formula  symmetry  case  method  result  experimental value
triclinic Se7 Ta2 Te1 W2  P1  +2.4% uniaxial strain along [001], other dimensions held  r2SCAN+D3(BJ)  mean nearest-neighbour distance 2.575 Å; shortest Se–neighbor distance in the first coordination shell 2.547 Å; longest center-to-vertex distance in the Se coordination polyhedron 2.615 Å  -
InGaPAs  R3m  -0.75% biaxial strain in the (0001) plane  GFN1-xTB (tight binding)  atomic volume 24.2 Å³ per atom  -
trigonal Ge3 Pb3 Sn2  P3m1  -  LAK  atomic volume 35.5 Å³ per atom  -
C  Fd-3m  -  PBEsol  low-frequency dielectric constant 5.9  static permittivity 5.7 (roughly)